V₄Rh₄Ga₂BiSb (space group I4̄, no. 82) was studied in PET-MAD-S 1.6 (machine-learned potential) (remark: without LO-TO splitting), where its ω_max(Γ) equals 273 cm-1. TiIr₂Cu (space group P4/mmm, no. 123) was studied in GGA-PBEsol (remark: without LO-TO splitting), where its ω_max(Γ) equals 236 cm-1. Within r²SCAN, VPt (space group Pm3̄m, no. 221) (remark: without LO-TO splitting) is found to have an ω_max(Γ) of 160 cm-1. Within MACE-MPA-0 (machine-learned potential), ScInZr₂O₄ (space group Cmmm, no. 65) (remark: without LO-TO splitting) is found to have an ω_max(Γ) of 500 cm-1. CaRhNiSi₂ (space group I4̄m2, no. 119) (+2.4% uniaxial strain along [110]) was studied in r²SCAN (remark: without LO-TO splitting), where its ω_max(Γ) equals 376 cm-1. Y₂C electride (space group R3̄m, no. 166) (-0.8% biaxial strain in the (0001) plane) was studied in GGA-PBEsol (remark: without LO-TO splitting), where its ω_max(Γ) equals 406 cm-1. Within LDA, InAl₂P₂Sb (space group Cm, no. 8) (remark: without LO-TO splitting) is found to have an ω_max(Γ) of 440 cm-1. ScTaO₄ (space group C2/c, no. 15) (on the lattice of YTaO4) was studied in GGA-PBEsol (remark: without LO-TO splitting), where its ω_max(Γ) equals 739 cm-1. TiNbZn₂ (space group P4/mmm, no. 123) (+1% uniaxial strain along [100]) was studied in GGA-PBEsol (remark: without LO-TO splitting), where its ω_max(Γ) equals 292 cm-1. Within SOGGA, rock-salt ScN (+4.5% uniaxial strain along [111]) (remark: without LO-TO splitting) is found to have an ω_max(Γ) of 293 cm-1. In the lab, ScN (Fm-3m) shows a highest zone-centre phonon of 340.7 cm⁻¹ (film, spectroscopic ellipsometry). Within GGA-PBEsol, ZrHfNbN3 (space group P3m1) (remark: without LO-TO splitting) is found to have an ω_max(Γ) of 546 cm-1. KAg2CuO2 (space group I4/mmm) was studied in GGA-PBEsol (remark: without LO-TO splitting), where its ω_max(Γ) equals 607 cm-1.